Computed values

1. BaPtSc2O5 (space group P4/mbm): DFT (r2SCAN) cell volume per atom 12.5 Å³ per atom
2. LaCuMgTe3 (space group Cmcm): the learned potential PET-MAD, at its own relaxed structure and not DFT's MLIP-relaxed volume 27.16 Å³ per atom, E_f (MLIP energies, MLIP-relaxed geometries) -1.134 eV per atom, ΔE_MLIP vs. competing phases (all phases MLIP-relaxed) 58 meV atom⁻¹
3. C2H5SCl (space group P2_1): r2SCAN+D4 calculated minimum direct band gap 2.78 eV
4. Ba3Mn2Hg2As2 (space group I4/mmm): DFT (r2SCAN) cell volume per atom 29.0 Å³ per atom
5. FeVO3(OH) (space group Cc): a study of an altermagnet's splitting in HSE06 (with r2SCAN's k-mesh correction) (remark: from a coarse k-mesh) HSE06 mean altermagnetic band splitting 0.073 eV
6. Mg2ZnBeTe4 (space group I-4): r2SCAN+rVV10 ρ_calc 4.53 g/cc, decomposition energy ΔEd (compound minus competing phases) 28 meV atom⁻¹, atomisation energy per atom 3.14 eV per atom
7. VCrB (space group Cmcm): DFT (r2SCAN) ρ_calc 6.17 g/cc, decomposition energy ΔEd (compound minus competing phases) 81 meV atom⁻¹, atomisation energy per atom 5.31 eV per atom, N(EF) 0.16 per eV per atom
8. Li2MgGe (space group F-43m): DFT (r2SCAN) ρ_calc 2.80 g/cc, decomposition energy ΔEd (compound minus competing phases) 10 meV atom⁻¹, atomisation energy per atom 2.56 eV per atom
9. orthorhombic GeS (space group Pnma): r2SCAN+rVV10 cell volume per atom 20.9 Å³ per atom [experiment: volume 20.54 Å³/atom (diffraction)]
10. GdPtZn2Ga2 (space group Cmcm): r2SCAN+rVV10 total magnetic moment per atom 0.00 Bohr magnetons per atom
11. Eu2CoO4 (space group I4/mmm): r2SCAN+rVV10 G-modulus 103 GPa, elastic modulus 259 GPa
12. Re2BeSi3 (space group I4/mmm): DFT (r2SCAN) G-modulus 207 GPa, elastic modulus 486 GPa
13. lead hexachloroplatinate (space group R-3m): DFT (r2SCAN) r2SCAN electronic dielectric constant 4.75
14. GdMgPt2 (space group P63/mmc): DFT-PBE cell volume per atom 20.1 Å³ per atom
15. NaGa2H7 (space group P21/c): DFT (r2SCAN) G-modulus 3.6 GPa, elastic modulus 9 GPa
16. niobium tetraiodide (space group Cmc2_1): hybrid DFT (HSE06) calculated bandgap energy 0.96 eV
17. Rb3V2Br7 (space group Cmmm): r2SCAN+U total magnetic moment per atom 0.00 Bohr magnetons per atom
18. ScSn2TaO6 (space group R3m): PBEsol, harmonic minimum PBEsol ω_opt at Γ (< 0 if imaginary) 56 cm^-1, PBEsol wavenumber of the highest mode at q = 0 with no LO-TO correction 804 cm^-1, lowest cell-doubling zone-boundary phonon frequency from PBEsol (imaginary frequencies given as negative) 23 cm^-1, most negative phonon frequency (PBEsol, 0 if no imaginary modes) 0 cm^-1, highest phonon frequency calculated with PBEsol 804 cm^-1, ⟨ωph⟩ from PBEsol 296 cm^-1
19. lead bromide (space group Fm-3m): vdW-DF-cx cell volume per atom 32.4 Å³ per atom [experiment: PbBr2 (Pnma): volume 30.34 Å³/atom (diffraction)]
20. Rb2KAlF6 (space group Fm-3m): DFT (r2SCAN) ρ_calc 3.60 g/cc, decomposition energy ΔEd (compound minus competing phases) -25 meV atom⁻¹, atomisation energy per atom 4.57 eV per atom [experiment: density 3.554 g/cm³ (elpasolite, single crystal, 293 K, X-ray density, single-crystal X-ray diffraction)]
21. LaMgBeH7 (space group P4_1): hybrid DFT (HSE06) calculated bandgap energy 3.63 eV
22. BeP2O4F4 (space group P4_12_12): hybrid DFT (HSE06) calculated bandgap energy 8.29 eV
23. Zr2Zn (space group I4/mmm): DFT (r2SCAN) ρ_calc 6.72 g/cc, decomposition energy ΔEd (compound minus competing phases) 18 meV atom⁻¹, atomisation energy per atom 4.48 eV per atom, N(EF) 0.94 per eV per atom
24. Ni3AlH (space group Pm-3m): DFT (r2SCAN) K0 206 GPa
25. zirconium diboride (space group Pm-3m): DFT (r2SCAN) cell volume per atom 11.2 Å³ per atom [experiment: ZrB2 (P6/mmm): volume 10.18 Å³/atom (diffraction)]
26. U2AsP (space group P2/m): DFT (r2SCAN) (remark: the crystal is unstable) negative of the reaction energy with ice 2.26 eV per molecule
27. Si9C6N4 (space group Cm): DFT-PBE calculated minimum direct band gap 3.33 eV
28. Cs4CrS4 (space group I-43m): DFT-PBE calculated bandgap energy 0.80 eV
29. ThPdAl (space group P-62m): DFT (r2SCAN) cell volume per atom 21.4 Å³ per atom
30. Zr3Te4I4 (space group P3m1): r2SCAN+D4 total magnetic moment per atom 0.00 Bohr magnetons per atom
31. CsKPtP2 (space group Cmcm): DFT (r2SCAN) E_form -0.69 eV per atom
32. RbSrLaI6 (space group P312): r2SCAN+rVV10 cell volume per atom 52.6 Å³ per atom